DFT results

| Crystal | Space group | System | experiment | Method | Remark | Work function φ [eV] |
|---|---|---|---|---|---|---|
| NbSSe | R3m | sheet, 3 layers | - | PBE+D3(BJ) | doubtful | 5.85 |
| NbPSe | Immm | (100) slab, 8.6 Å film | - | r2SCAN meta-GGA | - | 4.97 |
| Mn4Cu | R-3m | (10-11) surface, 4.2 Å film | - | r2SCAN meta-GGA | doubtful | 4.59 |
| columbium carbide | - | (001)-oriented slab, about 11 Å thick | - | rSCAN | - | 3.74 |
| TaPbS2 | P6_3/mmc | (11-20) slab, 5.1 Å film | - | DFT (PBE) | - | 4.19 |
| B1 titanium(IV) carbide | - | (001) slab, 10.7 Å film | work function = 3.8 eV ((001) face, experiment quoted from Oshima et al.) | r2SCAN meta-GGA | - | 4.63 |
| tungsten monophosphide | P-6m2 | (11-20) slab, 11.2 Å film | - | DFT-LDA | - | 4.94 |
| HgSiCSe | - | neutral antisite Si on the Se sublattice (SiSe) in a sheet, under +1.5% of biaxial strain in its plane, 36-atom cell | - | revPBE+D3(BJ) | doubtful | 4.23 |